Computed values

tetragonal CrGa (P4/nmm, No. 129) | MACE-MPA-0 (machine-learned potential) | bulk modulus 95 GPa
monoclinic La2C2P4ClF (Pm, No. 6) | DFT-HSE06 | average volume per atom 21.9 A^3/atom
rock-salt YTe (Fm-3m) | PET-OMat-S (machine-learned potential) | average volume per atom 29.3 A^3/atom [experiment: volume 28.30 Å³/atom (diffraction)]
monoclinic PbGe3Te4 (Cm, No. 8) | DFT-r2SCAN | calculated VBM–CBM gap 0.73 eV
monoclinic FePS4 (C2/m, No. 12), in the unit cell of FePSe4 | r2SCAN-L | net magnetic moment μ 0.17 μB per atom
monoclinic magnesium diphosphate (Mg2P2O7) (P2_1/c, No. 14) | DFT-PBEsol | electron effective mass m* 0.45 mₑ
alpha-La2WO6, -2.25% equibiaxial strain in (001) | TASK | electron effective mass m* 1.76 mₑ
Y6IrO12 (R-3), +4.5% uniaxial strain along [0001] | DFT-PBEsol | average volume per atom 13.5 A^3/atom
trigonal AuAgIn2 (P3m1, No. 156), at 2 gigapascals | DFT-r2SCAN (remark: doubtful) | Fermi velocity averaged over the Fermi surface 10.03 10⁵ m/s
orthorhombic CaMg2CdSe4 (Fmmm, No. 69) | DFT-PBEsol (remark: doubtful: it relaxed to a cell whose proportions differ from the given one's by over 8%) | formation energy -1.22 eV atom⁻¹
orthorhombic Au3InSb2 (Cmcm, No. 63), +2% strain applied along the [100] axis | SCAN | calculated VBM–CBM gap 0.00 eV
orthorhombic MgZnSn2As4 (Fmm2, No. 42) | WC | calculated VBM–CBM gap 0.00 eV